Computed values

[DFT-r2SCAN] NbMnNi2 in I4/mmm, No. 139: volume = 12.7 Å³ per atom
[DFT-PBEsol] Ga5N2PSb2 in R3m, No. 160, at 5 GPa: volume = 18.1 Å³ per atom
[DFT-PBEsol] PbTaNbV2O11 in R3m, No. 160, +1% biaxial strain in the (0001) plane: volume = 15.2 Å³ per atom
[r2SCAN+D3(BJ)] Kr in P63/mmc, +2% uniaxial strain along [1-100]: volume = 46.8 Å³ per atom
[r2SCAN+rVV10] CrTi3C2N2 in P3m1: volume = 9.6 Å³ per atom
[SevenNet-l3i5 (machine-learned potential)] IrMn8 in I4/mmm, No. 139 (remark: not the ground state): volume = 11.7 Å³ per atom
[DFT-PBEsol] AgNi3In in P-1: volume = 13.6 Å³ per atom
[PET-OMat-S (machine-learned potential)] Mn3Pt5 in P2/m, No. 10, +1% biaxial strain in the (001) plane: volume = 15.3 Å³ per atom
[MACE-MPA-0 (machine-learned potential)] Zr3TiCo4Ge4 in Pm, +1.6% uniaxial strain along [100]: volume = 15.3 Å³ per atom
[SevenNet-l3i5 (machine-learned potential)] Pb5HgS3Te3 in P3m1: volume = 30.1 Å³ per atom
[DFT-PBEsol] RbErS2 in R-3m, No. 166, at 4 GPa: volume = 24.2 Å³ per atom; vs expt.: RbErS2 (R-3m) at ambient pressure: volume 26.67 Å³/atom (293 K, diffraction)
[MS1] hexagonal MoP: volume = 14.3 Å³ per atom; vs expt.: volume 14.35 Å³/atom (diffraction)
[PET-OMat-S (machine-learned potential)] IrRh3 in Pm-3m, No. 221: volume = 14.1 Å³ per atom
[MACE-MPA-0 (machine-learned potential)] FePtPdNi in P2/m, No. 10: volume = 13.9 Å³ per atom
[DFT-r2SCAN] Hg7Se6Te in R3m: volume = 30.5 Å³ per atom
[Stillinger-Weber (force field)] 4H-ZnS in P63mc, +1% uniaxial strain along [0001]: volume = 19.8 Å³ per atom; vs expt.: unstrained ZnS (4-layer polytype, P63mc): volume 19.81 Å³/atom (diffraction)